DFT results

Compound	Space group	Method	Remark	Result	expt.
α-magnesium	-	HSE06	-	C33 72.7 GPa; C44 22.2 GPa; C66 18.1 GPa	C33 = 61 GPa (hexagonal, single crystal, 293 K, isothermal), C44 = 16.42 GPa (single crystal, 298 K, adiabatic, ultrasonic pulse), C66 = 17.38 GPa (hcp, 240 K)
barium hexaferrite	No. 194	r2SCAN+U, harmonic	with Born charges and ε∞ in PBEsol+U	maximum Gamma-point phonon wavenumber with the LO-TO correction 717 1/cm	-
EuF2	Fm-3m	rVV10	-	formation enthalpy -3.92 eV/atom	formation enthalpy = -1188 kJ/mol
chalcopyrite zinc tin phosphide	No. 122	optB88-vdW	-	formation enthalpy -0.22 eV/atom	formation enthalpy = -86.6 kJ/mol
CsCl-type cesium iodide	-	PBEsol	-	formation enthalpy -1.54 eV/atom	formation enthalpy = -346.4 kJ/mol, or -1.795 eV/atom (cubic, 298 K)
Cr2GeC MAX phase	P63/mmc	PBEsol	-	C33 367 GPa; C44 95.3 GPa; C66 85.1 GPa	-
delafossite palladium cobaltate	No. 166	r2SCANh	-	C33 644 GPa; C44 63.7 GPa; C66 114 GPa	-
zinc selenide	-	r2SCAN	-	formation enthalpy -0.85 eV/atom	formation enthalpy = -163 kJ/mol (298 K)
jeppeite (potassium hexatitanate)	-	vdW-DF2	-	lattice parameter a 15.950 Å; lattice parameter b 3.840 Å; lattice parameter c 9.382 Å; unit cell parameter beta 100.13 degrees	-
SrMg3SiN4	No. 88	BLYP	-	lattice parameter a 11.710 Å; lattice parameter c 13.682 Å	a = 11.495, c = 13.512 Å (293 K, diffraction)
orthorhombic tin monosulfide	No. 62	revPBE+D3	-	εs 48.5	static permittivity = 32 (orthorhombic, distorted NaCl)
cotunnite-type barium iodide	-	SCAN	-	formation enthalpy -2.04 eV/atom	formation enthalpy = -605.5 kJ/mol (298.15 K, solution calorimetry)